First-principles data

1. bcc vanadium metal, at 20 GPa: PBE mean atomic volume 12.3 Å3/atom; vs measured: V (Im-3m) at ambient pressure: volume = 13.89 Å³/atom (diffraction)
2. tetragonal ordered Sc<sub>0.6</sub>In<sub>0.4</sub>N (space group I4/mmm, tetragonal), +3% biaxial strain in the (001) plane: PBEsol mean atomic volume 12.2 Å3/atom
3. orthorhombic titanium orthosilicate (space group Cmmm, orthorhombic), -1% biaxial strain in the (001) plane: r²SCAN mean atomic volume 9.0 Å3/atom
4. PdNiGe2 (space group Pmn21), +1.2% biaxial strain in the (001) plane: SevenNet-0 (machine-learned potential) mean atomic volume 15.1 Å3/atom
5. anatase-type zirconium(IV) oxide: MACE-MPA-0 (machine-learned potential) mean atomic volume 15.0 Å3/atom; vs measured: ZrO2 (P21/c): volume = 11.73 Å³/atom (298 K, diffraction)
6. tetragonal C<sub>3</sub>NbTaTi (space group I4mm, tetragonal), +1.6% biaxial strain in the (001) plane: LDA mean atomic volume 10.8 Å3/atom
7. hexagonal CoCuPt<sub>2</sub> (space group P-6m2, hexagonal): EAM (force field) mean atomic volume 12.7 Å3/atom
8. D019 V3Sn (space group P63/mmc): PBEsol mean atomic volume 15.0 Å3/atom; vs measured: volume = 15.99 Å³/atom (diffraction)
9. tetragonal scandium orthotantalate (space group P-4m2, tetragonal): PBE mean atomic volume 10.8 Å3/atom
10. rhombohedral O<sub>6</sub>PbSc<sub>2</sub>Ti (space group R32, rhombohedral), at 6 GPa: PET-MAD-S 1.6+D3(BJ) (machine-learned potential) mean atomic volume 12.1 Å3/atom
11. monoclinic ordered InGa<sub>0.5</sub>Al<sub>0.5</sub>O<sub>3</sub> (space group Cm, monoclinic): PBE mean atomic volume 12.2 Å3/atom
12. cadmium(II) telluride, +1% biaxial strain in the (110) plane: PBEsol mean atomic volume 34.6 Å3/atom; vs measured: unstrained CdTe (F-43m): volume = 34.01 Å³/atom (diffraction)
13. hexagonal Au<sub>2</sub>Th (space group P6/mmm, hexagonal), at 4.5 GPa: PBEsol mean atomic volume 21.1 Å3/atom; vs measured: Au2Th (P6/mmm) at ambient pressure: volume = 22.06 Å³/atom (diffraction)
14. monoclinic ordered In<sub>0.75</sub>Ga<sub>0.25</sub>P<sub>0.5</sub>As<sub>0.5</sub> (space group Cm, monoclinic), -0.8% biaxial strain in the (010) plane: WC mean atomic volume 25.5 Å3/atom
15. monoclinic ordered Ga<sub>0.5</sub>Al<sub>0.5</sub>P<sub>0.25</sub>Sb<sub>0.75</sub> (space group Pm, monoclinic), +1.5% biaxial strain in the (001) plane: PBE+D3 mean atomic volume 27.9 Å3/atom
16. tetragonal Ge<sub>2</sub>MgY<sub>2</sub> (space group P4/mbm, tetragonal), +1.5% biaxial strain in the (100) plane: PBEsol mean atomic volume 22.2 Å3/atom
17. Na6CdCl8 (space group Fm-3m): PET-OMAD-S (machine-learned potential) mean atomic volume 23.6 Å3/atom
18. CGaTa<sub>2</sub> MAX phase (space group P6<sub>3</sub>/mmc, hexagonal), -0.5% uniaxial strain along [0001]: PBE mean atomic volume 14.4 Å3/atom
19. rhombohedral CoIn<sub>2</sub>Li<sub>4</sub>Zn (space group R3m, rhombohedral), +1.6% biaxial strain in the (10-10) plane: PBEsol mean atomic volume 15.5 Å3/atom
20. rhombohedral BiInNi<sub>2</sub>O<sub>6</sub> (space group R3, rhombohedral): CHGNet 0.3.0 (machine-learned potential) mean atomic volume 12.0 Å3/atom
21. monoclinic Al<sub>2</sub>AsGaP<sub>2</sub> (space group Cm, monoclinic), +1% biaxial strain in the (001) plane: PBE mean atomic volume 22.1 Å3/atom
22. hexagonal Cs<sub>2</sub>N<sub>2</sub>SZn<sub>3</sub> (space group P6/mmm, hexagonal): PBE mean atomic volume 31.3 Å3/atom
23. Hf2VCN2 (space group Imm2), -1.5% biaxial strain in the (010) plane: PBEsol (remark: not the ground state; doubtful) mean atomic volume 10.5 Å3/atom
24. monoclinic ordered CuGa<sub>0.5</sub>Al<sub>0.5</sub>O<sub>2</sub> (space group C2/m, monoclinic): MACE-MPA-0+D3(BJ) (machine-learned potential) mean atomic volume 10.6 Å3/atom
25. Li2PbNAs (space group No. 123), biaxially strained by +0.5% in the (001) plane: PBE mean atomic volume 16.6 Å3/atom
26. cubic ordered Si<sub>0.5</sub>Sn<sub>0.5</sub> (space group Pm-3m, cubic): LDA mean atomic volume 20.1 Å3/atom
27. monoclinic Mo<sub>3</sub>N<sub>4</sub>Zr (space group C2/m, monoclinic): PBEsol mean atomic volume 10.4 Å3/atom
28. cubic potassium hexabromoselenate(IV) (space group Fm-3m, cubic), -1% biaxial strain in the (001) plane: PBEsol mean atomic volume 30.5 Å3/atom; vs measured: unstrained K2SeBr6 (Fm-3m): volume = 30.91 Å³/atom (diffraction)
29. cubic CoFe (space group Pm-3m, cubic), -2% uniaxial strain along [111]: PBEsol mean atomic volume 10.8 Å3/atom; vs measured: unstrained CoFe (Pm-3m): volume = 11.66 Å³/atom (diffraction)
30. HfTaNbN3 (space group Imm2), at 16 GPa: PET-OMat-S (machine-learned potential) mean atomic volume 10.7 Å3/atom
31. hexagonal C<sub>3</sub>NbW<sub>2</sub> (space group P-6m2, hexagonal), P3m1 order with 33% unlike pairs: PET-OMat-S (machine-learned potential) mean atomic volume 12.6 Å3/atom
32. orthorhombic Co<sub>2</sub>NiPt (space group Pmmm, orthorhombic): PBEsol mean atomic volume 11.7 Å3/atom